Simulation summary

| Formula | Symmetry | System | Theory | Remark | Result | experiment |
|---|---|---|---|---|---|---|
| LuLaTe6 | Amm2 | - | PBE+D3(BJ) | - | lattice constant a 4.315 Å; cell length b 4.312 Å; c lattice constant 25.51 Å; calculated density 7.553 g cm⁻³; mean nearest-neighbor separation 3.104 Å; mean interlayer spacing ⟨d⟩ 12.75 Å | - |
| sodium niobate | R3c, No. 161 | - | MACE-MPA-0 (machine-learned potential) | - | C44 31.92 GPa; isotropic Poisson ratio (VRH) 0.317; v_L (polycrystal) 5.917 km/s; transverse elastic wave velocity in the polycrystal 3.061 km/s; Debye temperature from elastic constants 438.4 K | - |
| ordered W0.5Mo0.5S1.5Se0.5 | Cm, No. 8 | isolated sheet, thickness 1 layer | DFT-LDA | - | electron band mass 0.40 m₀ | - |
| GeSiN2O | Cm, No. 8 | (010) slab, thickness t = 6.0 Å | PBE+D3(BJ) | - | electron affinity χ 4.75 eV | - |
| HfSnO4 | P21/c | (010) surface, 9.6 Å film | SevenNet-l3i5 (machine-learned potential) | - | γ_surf 1.21 J/m2 | - |
| Pb3MgSe2Te2 | R-3m, No. 166 | neutral vacancy on the Pb sublattice (next to 6 Te), 32-atom cell, chemical potentials of the pure elements | GGA-PBEsol | - | E_form 1.77 eV | - |
| Si2C3 | C2/m, No. 12 | (001) slab, thickness t = 12.7 Å | DFT-LDA | - | computed band gap 0.00 eV | - |
| Ni3Sn2Sb2 | C2/m, No. 12 | - | GGA-PBEsol | - | cell volume per atom 17.8 Å³ per atom | - |
| Zr2Hf4C5N | C2 | - | MACE-MPA-0 (machine-learned potential) | - | Hill shear modulus 200.8 GPa; aggregate Young's modulus Y (VRH) 488.0 GPa; maximum zone-centre vibrational frequency of the computational cell 673.5 cm⁻¹; energy relative to the composition-weighted average of ZrHf2N3 and ZrHf2C3 in their Immm forms -36.48 meV per atom | - |
| TaInS2 | P-6m2 | - | GGA-PBE | - | D(E) averaged from about 0.2 eV below to about 0.2 eV above E_F 0.374 states/eV per atom; average electron speed at the Fermi level 4.885 10⁵ m/s | - |
| NbWTe4 | P-6m2, No. 187 | neutral Nb interstitial, 24-atom host supercell | rev-vdW-DF2 | - | largest host-atom relaxation distance 1.114 Å | - |
| InBPAs | P3m1, No. 156 | (11-20) slab, thickness t = 5.6 Å | PBEsol+D3(BJ) | doubtful | D(E) averaged from about 0.2 eV below to about 0.2 eV above E_F 0.165 states/eV per atom | - |
| rucklidgeite (PbBi2Te4) | - | - | rVV10 | - | lattice constant a 4.535 Å; c lattice constant 42.54 Å | a = 4.439, c = 41.733 Å (powder X-ray diffraction) |
| Cs2SnBr3I3 | Fmm2 | Te substituting for Br (site 2 of 2), 1 in 12 | PBE0 | - | computed largest spacing between adjacent energy levels near the Fermi level 1.806 eV; computed gap between the highest occupied and lowest unoccupied levels 1.806 eV; net μ_spin per cell 1 Bohr magnetons; max. atomic spin moment m_s 0.462 Bohr magnetons | undoped Cs2SnBr3I3 (cubic, Fm-3m): band gap 1.43 eV |
| ScInO3 | R-3, No. 148 | - | GGA-PBE | - | formation energy -2.57 eV atom⁻¹ | - |
| Sn2ZrPtS4Se4 | - | isolated sheet | HSE | - | electron affinity χ 5.25 eV | - |
| potassium hexafluorobismuthate | P4_2/mcm, No. 132 | substitutional Si on the Bi site, 1/4 substitution | DFT-LDA | - | computed largest spacing between adjacent energy levels near the Fermi level 5.473 eV; computed gap between the highest occupied and lowest unoccupied levels 0.000 eV | - |
| Ti2CuAl | Pmmm, No. 47 | neutral Ti-on-Cu antisite, 32-atom cell, chemical potentials of the pure elements | GGA-PBEsol | - | E_form 0.79 eV | - |
| rutile magnesium fluoride | - | (001) slab, thickness t = 7.7 Å | PBE0@PBE | - | computed band gap 8.85 eV | bulk MgF2 (P42/mnm): band gap 12.0 eV |
| Al3PAs2 | P3m1, No. 156 | neutral O in an interstitial position, 36-atom cell, chemical potentials of the pure elements | DFT-LDA | - | E_form -2.58 eV | - |
| Si7C | R3, No. 146 | - | SCAN | doubtful | D(E) averaged from about 0.4 eV below to about 0.4 eV above E_F 0.112 states/eV per atom | - |
| BaSrHfTiO6 | I-4 | Ta substituting for Ti, 1 in 4 | GGA-PBEsol | doubtful | net μ_spin per cell 0.444 Bohr magnetons; max. atomic spin moment m_s 0.116 Bohr magnetons | - |
| CsKTeCl6 | F-43m | - | GGA-PBE | - | ⟨ε_∞⟩ 3.098 | - |
| 1T-SnSSe | - | substitutional As on the S site, 1/9 substitution | DFT-LDA | doubtful: it includes the strain energy of another functional's geometry | substitutional energy 1.48 eV | - |
| PbSiCS | R3m, No. 160 | isolated sheet, 2L | PBEsol+D3 | doubtful | electron affinity χ 3.72 eV | - |
| RhAsI | P3m1 | sheet, 3 layers | PBE+D3(BJ) | - | D(E) averaged from about 0.2 eV below to about 0.2 eV above E_F 0.566 states/eV per atom | - |
| Cd2SnSe3 | P-3m1 | Li substituting for Sn, 1 in 4 | GGA-PBE | - | lattice constant a 4.091 Å; c lattice constant 9.995 Å; average distance from the dopant site to its 6 nearest neighbors 2.894 Å; volume change per atom -3.210 % | - |
| hcp silver | P6_3/mmc, No. 194 | (0001) slab, thickness t = 7.1 Å | EAM (force field) | - | γ_surf 0.62 J/m2 | Ag (Fm-3m): mean surface energy 1.14 J/m² (crystal-vapour) |
| AlB2-type VB2 | P6/mmm | - | GGA-PBEsol | - | cell volume per atom 7.7 Å³ per atom | volume 7.82 Å³/atom (diffraction) |
| ordered In0.75Ga0.25Se | P3m1, No. 156 | substitutional Sb on the Se site (site 2 of 4), 1/16 substitution | PBE+D3(BJ) | - | substitutional energy 1.98 eV | - |
| Cd6Se5S | P31m, No. 157 | - | Stillinger-Weber (force field) | - | Debye temperature from elastic constants 265.9 K | - |
| vanadium nitride | - | slab model of the (11-20) surface, around 8 Å in thickness | GGA-PBE | doubtful | D(E) averaged from about 0.2 eV below to about 0.2 eV above E_F 0.624 states/eV per atom | - |